AuZn (P4/nmm)
functional: HSEsol
average DOS within approximately ±0.4 eV of the Fermi level: 0.260 states/eV per atom

AgInSe2 (R-3m), -1.5% biaxial strain in the (11-20) plane
functional: MACE-MPA-0 (machine-learned potential)
lowest optical phonon frequency at Γ (imaginary shown as negative): 48.45 cm⁻¹

MgMoO$_{4}$ (magnesium molybdate) (No. 15)
functional: LDA
calculated lowest direct band-gap energy E$_{dir}$: 2.675 eV
observed: MgMoO4 (C2/m): band gap 4.97 eV (single crystal, optical absorption edge)

SiS (silicon(II) sulfide) (No. 36), +1% (010) biaxial strain
functional: HSE06+D3(BJ)
atomic volume: 21.6 A^3/atom

Cs$_{2}$NaIrCl$_{6}$ (No. 225)
functional: PBEsol
formation enthalpy: -1.46 eV per atom

ordered In$_{0.5}$Al$_{1.5}$NAs (No. 156), 10 GPa
functional: PBEsol
lowest optical phonon frequency at Γ (imaginary shown as negative): 32.70 cm⁻¹

BaAs$_{2}$ (No. 15)
functional: r2SCAN
atomic volume: 28.9 A^3/atom
observed: BaAs2 (Pc): volume 28.99 Å³/atom (diffraction)

Nb$_{3}$Zn (No. 223)
functional: PBEsol
bulk modulus B: 173 GPa

Ta$_{2}$CrFe (No. 225), +2% (001) biaxial strain
functional: HSE06
remark: without LO-TO splitting
highest-frequency Γ mode without LO–TO splitting: 319 cm⁻¹

Na$_{3}$VO$_{4}$ (trisodium orthovanadate) (No. 215)
functional: PET-OMat-S (machine-learned potential)
Hill shear modulus: 23.62 GPa
VRH Young's modulus: 60.97 GPa
single-crystal elastic constant C11: 75.20 GPa
single-crystal elastic constant C12: 35.11 GPa
single-crystal elastic constant C44: 26.36 GPa
isotropic Poisson ratio (VRH): 0.290

MgAg2SiSe4 (I-42m), -3% uniaxial strain along [001]
functional: rev-vdW-DF2
calculated band-gap energy: 0.72 eV

Cs2NaTaTeSe3 (Cm)
functional: HSE06
remark: doubtful: it includes the strain energy of another functional's geometry
excess enthalpy over a mechanical mixture of I$\bar{4}$2m Cs$_{2}$NaTaSe$_{4}$ and I$\bar{4}$2m Cs$_{2}$NaTaTe$_{4}$: -3.112 meV atom⁻¹

Rb$_{2}$SnZn$_{2}$Te$_{4}$ (No. 12)
functional: LDA
atomic volume: 31.8 A^3/atom

CuSn5 (Cmmm), on the lattice of AgSn5
functional: r2SCAN
lowest optical phonon frequency at Γ (imaginary shown as negative): -72.19 cm⁻¹

CaScGe$_{2}$ (No. 38)
functional: TPSS
atomic volume: 21.7 A^3/atom

KRhSe2 (R3m)
functional: PET-OMat-S (machine-learned potential)
lowest optical phonon frequency at Γ (imaginary shown as negative): 94.16 cm⁻¹

ordered Rb$_{0.5}$K$_{0.5}$LiSe (No. 99)
functional: r2SCAN+D3(BJ)
calculated lowest direct band-gap energy E$_{dir}$: 3.207 eV

CaSnI$_{4}$ (No. 12)
functional: HSEsol
calculated lowest direct band-gap energy E$_{dir}$: 2.849 eV

Sn$_{2}$GePb$_{2}$ (No. 166)
functional: PET-MAD-S 1.6 (machine-learned potential)
remark: without LO-TO splitting
highest-frequency Γ mode without LO–TO splitting: 201 cm⁻¹

ZnIn$_{2}$SnO$_{6}$ (No. 146), uniaxial strain ε = -1.2% along [0001]
functional: r2SCAN0
calculated lowest direct band-gap energy E$_{dir}$: 4.147 eV

Ba$_{4}$P$_{2}$O (No. 64), +1% (001) biaxial strain
functional: PET-MAD-S 1.6 (machine-learned potential)
atomic volume: 32.1 A^3/atom

Au$_{3}$NbSe$_{2}$Te$_{2}$ (No. 35)
functional: PBEsol
m$_{h}$* (harmonic average over directions): 0.293 m0
Hill shear modulus: 18.56 GPa
VRH Young's modulus: 47.20 GPa
isotropic Poisson ratio (VRH): 0.272
longitudinal wave velocity of the polycrystalline aggregate: 2.708 km s⁻¹

LuScCu$_{4}$O$_{8}$ (No. 82)
functional: HISS
magnetic moment: 0.14 μB/atom

SrCo$_{2}$Ge$_{2}$ (No. 139)
functional: r2SCAN
atomic volume: 17.5 A^3/atom